First-principles data

Sn3Zn2O5 in I4/mmm, #139 / DFT-PBEsol / ρ_calc: 6.138 g/cm3 / avg. NN distance r_NN: 2.066 Å / cell length a: 3.317 Å / c: 27.88 Å / average Sn-site bond length (6 nearest neighbors): 2.571 Å
Na2Ga2SSe3 in P3m1, #156 / PBE+D3(BJ) / ρ_calc: 3.731 g/cm3 / avg. NN distance r_NN: 2.650 Å / cell length a: 3.778 Å / c: 16.36 Å / average Na-site bond length (4 nearest neighbors): 2.852 Å
Ca2TiCoO6 in P4/mmm, #123 / DFT-PBEsol / ρ_calc: 4.436 g/cm3 / avg. NN distance r_NN: 2.012 Å / cell length a: 5.285 Å / c: 3.792 Å / average Co-site bond length (6 nearest neighbors): 1.851 Å
ordered W0.75Mo0.25Se2 in P-6m2, #187 / rVV10 (remark: doubtful) / ρ_calc: 8.284 g/cm3
AlN in P63/mmc / rVV10 / ρ_calc: 2.160 g/cm3 / avg. NN distance r_NN: 1.807 Å / cell length a: 3.130 Å / c: 7.425 Å / average Al-site bond length (3 nearest neighbors): 1.807 Å [observed: AlN (graphite-like (g-AlN), P63/mmc): a = 3.08 Å (film, few-monolayer epitaxial layer on nitrided Si(111)); AlN (hexagonal, P63mc): density = 3.255 g/cm³ (298 K)]
HfW2NbC4 in Pmm2, #25 / DFT-PBEsol / ρ_calc: 12.83 g/cm3 / avg. NN distance r_NN: 2.188 Å / cell length a: 2.994 Å / b: 5.700 Å / c: 5.211 Å / average Hf-site bond length (6 nearest neighbors): 2.315 Å
MnSn in P4/mmm / DFT-PBE / ρ_calc: 7.706 g/cm3 / avg. NN distance r_NN: 2.940 Å / cell length a: 3.074 Å / c: 3.960 Å / average Sn-site bond length (12 nearest neighbors): 2.985 Å
Ba2CaMoO6 in I4/m, #87 / DFT (LDA) / ρ_calc: 5.979 g/cm3 / avg. NN distance r_NN: 2.106 Å / cell length a: 5.811 Å / c: 8.335 Å / average Mo-site bond length (6 nearest neighbors): 1.911 Å [observed: a = 5.901, c = 8.393 Å (tetragonal tilted double perovskite (a0a0c-), 10 K, TOF neutron powder diffraction)]
Hg5SSe2Te2 in R3m, #160 / DFT-PBEsol / ρ_calc: 7.938 g/cm3 / avg. NN distance r_NN: 2.667 Å / cell length a: 4.406 Å / c: 54.06 Å / average Hg-site bond length (4 nearest neighbors): 2.704 Å
Ge2SnN4 in R3m / DFT-PBEsol / ρ_calc: 6.859 g/cm3 / avg. NN distance r_NN: 1.985 Å / cell length a: 6.007 Å / c: 14.87 Å / average distance from the Sn site to its first coordination shell: 2.087 Å
Cu6CSe in P-6m2, #187 / DFT-PBEsol / ρ_calc: 7.936 g/cm3 / avg. NN distance r_NN: 2.157 Å / cell length a: 3.990 Å / c: 7.167 Å / average distance from the Cu site to its first coordination shell: 2.359 Å
Hg2AsI in R3m, #160 / DFT (LDA) / ρ_calc: 7.820 g/cm3 / avg. NN distance r_NN: 2.650 Å / cell length a: 4.452 Å / c: 22.38 Å / average I-site bond length (4 nearest neighbors): 3.069 Å
manganese aluminum in Pm-3m, #221 / DFT (LDA) / ρ_calc: 5.674 g/cm3 / avg. NN distance r_NN: 2.497 Å / cell length a: 2.883 Å / average Al-site bond length (8 nearest neighbors): 2.497 Å [observed: a = 2.98 Å (CsCl type); MnAl (τ (L1_0), P4/mmm): density = 5.2 g/cm³]
TaSbS5 in Pm, #6, at 12 GPa / DFT (LDA) / ρ_calc: 5.997 g/cm3 / avg. NN distance r_NN: 2.286 Å / average distance from the S site to its first coordination shell: 2.484 Å
PbZnS2 in P-6m2, #187 / DFT-PBEsol / ρ_calc: 5.481 g/cm3 / avg. NN distance r_NN: 2.661 Å / cell length a: 4.608 Å / c: 5.546 Å / average Pb-site bond length (3 nearest neighbors): 2.661 Å
hcp copper / DFT-PBEsol / ρ_calc: 9.359 g/cm3 / avg. NN distance r_NN: 2.506 Å / cell length a: 2.506 Å / c: 4.146 Å / average Cu-site bond length (12 nearest neighbors): 2.517 Å [observed: Cu (fcc, Fm-3m): density = 8.9 g/cm³ (298 K)]
GaInAsSb in P3m1 / DFT-PBE / ρ_calc: 5.299 g/cm3 / avg. NN distance r_NN: 2.637 Å / cell length a: 4.385 Å / c: 21.52 Å / average In-site bond length (4 nearest neighbors): 2.737 Å
ordered W0.5Mo0.5O3 in Fm-3m, #225, under biaxial strain of -2.4% in the (001) plane / DFT-r2SCAN / ρ_calc: 5.934 g/cm3 / avg. NN distance r_NN: 1.855 Å / shortest bond length from Mo to its first coordination sphere: 1.838 Å / longest Mo–neighbour distance in the first coordination sphere: 1.932 Å / strain perpendicular to the (001) plane: 0.542 %
HfNbAlC in P-6m2, #187, ordering with P-6m2 symmetry, 33% of pairs unlike / DFT-PBE / ρ_calc: 8.276 g/cm3 / avg. NN distance r_NN: 2.394 Å / cell length a: 3.177 Å / c: 28.50 Å
Co10NiPd in P3m1, #156 / DFT-PBE / ρ_calc: 9.233 g/cm3 / avg. NN distance r_NN: 2.460 Å / cell length a: 2.535 Å / c: 24.39 Å / average Pd-site bond length (12 nearest neighbors): 2.609 Å
LaScAl2O6 in P4/mmm, #123 / DFT-PBE / ρ_calc: 5.339 g/cm3 / avg. NN distance r_NN: 2.001 Å / cell length a: 3.732 Å / c: 7.454 Å / average Sc-site bond length (12 nearest neighbors): 2.599 Å
lanthanum aluminium oxide in Imma, #74 / DFT-PBEsol / ρ_calc: 6.559 g/cm3 / avg. NN distance r_NN: 2.012 Å / cell length a: 5.345 Å / b: 7.548 Å / c: 5.369 Å / shortest distance between aluminum and a neighbouring atom: 1.902 Å [observed: LaAlO3 (pseudocubic perovskite, R-3c): density = 6.51 g/cm³ (single crystal, 298 K)]
YAl7N8 in Cmmm, #65 / DFT-PBEsol / ρ_calc: 4.431 g/cm3 / avg. NN distance r_NN: 2.009 Å / cell length a: 5.915 Å / b: 8.313 Å / c: 5.942 Å / average Al-site bond length (6 nearest neighbors): 2.073 Å
KNaVF6 in F-43m, +2% biaxial strain in the (001) plane / DFT-PBEsol / ρ_calc: 2.626 g/cm3 / avg. NN distance r_NN: 2.017 Å / shortest bond length from Na to its first coordination sphere: 2.232 Å / longest Na–neighbour distance in the first coordination sphere: 2.334 Å / strain perpendicular to the (001) plane: -0.776 %
antiferrodistortive strontium titanium trioxide / DFT-r2SCAN / ρ_calc: 5.114 g/cm3 / avg. NN distance r_NN: 2.099 Å / cell length a: 5.518 Å / c: 7.826 Å / shortest distance between titanium and a neighbouring atom: 1.955 Å [observed: a = 5.507, c = 7.796 Å (50 K); SrTiO3 (isometric, Pm-3m): density = 5.13 g/cm³ (single crystal)]
NiSi2 in Fm-3m / DFT-PBE / ρ_calc: 4.710 g/cm3 / avg. NN distance r_NN: 2.360 Å / cell length a: 5.451 Å / average Ni-site bond length (8 nearest neighbors): 2.360 Å [observed: density = 4.83 g/cm³, a = 5.406 Å (cubic Fm-3m, diffraction)]
PtIr3Si4 in P4mm, #99 / DFT-PBE / ρ_calc: 12.86 g/cm3 / avg. NN distance r_NN: 2.430 Å / cell length a: 3.313 Å / c: 10.40 Å / average Ir-site bond length (10 nearest neighbors): 2.736 Å
ferroelectric orthorhombic zirconium(IV) oxide / DFT-r2SCAN / ρ_calc: 5.979 g/cm3 / avg. NN distance r_NN: 2.071 Å / cell length a: 5.287 Å / b: 5.076 Å / c: 5.100 Å / average Zr-site bond length (7 nearest neighbors): 2.167 Å [observed: a = 5.26, b = 5.068, c = 5.077 Å (diffraction, on the paper's own axes); ZrO2 (phase not stated): density = 5.76 g/cm³]
ordered ZnTe0.25Se0.75 in P-43m, #215 / DFT-PBEsol / ρ_calc: 5.469 g/cm3 / avg. NN distance r_NN: 2.476 Å / cell length a: 5.750 Å / average Zn-site bond length (4 nearest neighbors): 2.491 Å
ordered Sc0.75Al0.25N in Pmmm, #47 / DFT-PBEsol / ρ_calc: 4.286 g/cm3 / avg. NN distance r_NN: 2.157 Å
Au3AsS3 in R3c, #161 / DFT-PBEsol / ρ_calc: 8.770 g/cm3 / avg. NN distance r_NN: 2.309 Å / c: 8.973 Å / average Au-site bond length (3 nearest neighbors): 2.599 Å
In2AlGaP4 in P3m1 / DFT-PBEsol / ρ_calc: 4.108 g/cm3 / avg. NN distance r_NN: 2.409 Å / cell length a: 3.993 Å / c: 13.18 Å / average P-site bond length (4 nearest neighbors): 2.456 Å